vdW-DF-cx run on LaCu₂ (space group P6/mmm) finished: volume = 20 Å^3/atom [experimental value: volume 20.81 Å³/atom (diffraction)]
HSE06 run on AlB2-type HfB₂ finished: volume = 10 Å^3/atom [experimental value: volume 9.90 Å³/atom (diffraction)]
BEEF-vdW run on orthorhombic LaFeO3 (space group Pnma) finished: volume = 13 Å^3/atom [experimental value: volume 12.10 Å³/atom (50 K, diffraction)]
HSE06 run on scheelite-type BaMoO₄ (space group I4₁/a) finished: volume = 17 Å^3/atom [experimental value: volume 16.67 Å³/atom (298 K, diffraction)]
PET-OMATPES (a learned potential that was trained on r2SCAN), at its own relaxed structure and not DFT's run on β-GaS (space group P6₃/mmc) finished: volume = 22 Å^3/atom [experimental value: volume 21.57 Å³/atom (diffraction)]
vdW-DF-cx run on Ti₅Ge₃ (space group P6₃/mcm) finished: volume = 16 Å^3/atom [experimental value: volume 16.06 Å³/atom (diffraction)]
r2SCAN0 run on CsBiGeS4 (space group P21/c) finished: volume = 30 Å^3/atom [experimental value: volume 28.72 Å³/atom (153 K, diffraction)]
PBE0 run on BaSm₂ZnO₅ (space group Pnma) finished: volume = 15 Å^3/atom [experimental value: volume 14.64 Å³/atom (diffraction)]
rev-vdW-DF2 run on cubic Y₂O₃ (space group Ia3̄) finished: volume = 15 Å^3/atom [experimental value: volume 14.87 Å³/atom (diffraction)]
PBE0 run on rock-salt CsH (space group Fm3̄m) finished: volume = 33 Å^3/atom [experimental value: volume 32.40 Å³/atom (diffraction)]
r2SCAN+rVV10 run on O'3-NaNiO₂ finished: volume = 10 Å^3/atom [experimental value: volume 9.98 Å³/atom (diffraction)]
HSEsol run on Ga₂SnGeS₆ (space group Fdd2) finished: volume = 24 Å^3/atom [experimental value: volume 23.79 Å³/atom (298 K, diffraction)]
PBEsol run on B1 LiF finished: volume = 8 Å^3/atom [experimental value: volume 8.17 Å³/atom (diffraction)]
RPBE run on CsAg5Te3 (space group P42/mnm) finished: volume = 31 Å^3/atom [experimental value: volume 27.51 Å³/atom (diffraction)]
RPBE run on BiSbTeSe₂ (space group R3m) (remark: it relaxed far from the starting structure) finished: volume = 38 Å^3/atom
optB86b-vdW run on Cs₂AgVS₄ (space group Fddd) finished: volume = 30 Å^3/atom [experimental value: volume 30.87 Å³/atom (diffraction)]
vdW-DF-cx run on ZnB₁₂O₁₄(OH)₁₀ (space group P2₁/c) finished: volume = 9 Å^3/atom [experimental value: volume 8.94 Å³/atom (296 K, diffraction)]
r²SCAN run on alpha-BeSO₄ finished: volume = 12 Å^3/atom [experimental value: volume 11.59 Å³/atom (diffraction)]
PET-OMat (a learned potential that was trained on PBE), at its own relaxed structure and not DFT's run on Ni3Ti-type ZrPd₃ finished: volume = 16 Å^3/atom [experimental value: volume 15.74 Å³/atom (diffraction)]
BEEF-vdW run on demicheleite-(Br) (BiSBr) (space group Pnma) finished: volume = 31 Å^3/atom [experimental value: volume 26.00 Å³/atom (diffraction)]
PBE+U run on FeTe2O5Br (space group P21/c) finished: volume = 18 Å^3/atom [experimental value: volume 16.67 Å³/atom (291 K, diffraction)]
BEEF-vdW run on chalcopyrite ZnGeAs₂ finished: volume = 24 Å^3/atom [experimental value: volume 22.40 Å³/atom (diffraction)]
vdW-DF-cx run on C40 CrSi₂ finished: volume = 12 Å^3/atom [experimental value: volume 12.02 Å³/atom (diffraction)]
PBE+D3 run on Ru3Sn7 (space group Im-3m) finished: volume = 21 Å^3/atom [experimental value: volume 20.46 Å³/atom (293 K, diffraction)]
vdW-DF2 run on TlAgSe₂ (space group P3̄1m) finished: volume = 33 Å^3/atom [experimental value: volume 28.01 Å³/atom (diffraction)]
revPBE run on MnNb2O6 (space group Pbcn) finished: volume = 12 Å^3/atom [experimental value: volume 11.73 Å³/atom (diffraction)]
AM05 run on SrMn2As2 (space group P-3m1) finished: volume = 21 Å^3/atom
r²SCAN run on alpha-Zr (space group P63/mmc) finished: volume = 24 Å^3/atom [experimental value: volume 23.28 Å³/atom (diffraction)]
r2SCAN0 run on L21 Co₂FeGa finished: volume = 13 Å^3/atom [experimental value: volume 11.80 Å³/atom (diffraction)]
PBE0 run on Cs2ZnGe3S8 (space group P21/c) (remark: it relaxed far from the starting structure) finished: volume = 30 Å^3/atom [experimental value: volume 27.55 Å³/atom (293 K, diffraction)]
r²SCAN run on LiSn₂As₂ (space group R3̄m) finished: volume = 24 Å^3/atom
r2SCAN+rVV10 run on γ-Ni₃₁Si₁₂ finished: volume = 11 Å^3/atom [experimental value: volume 11.01 Å³/atom (diffraction)]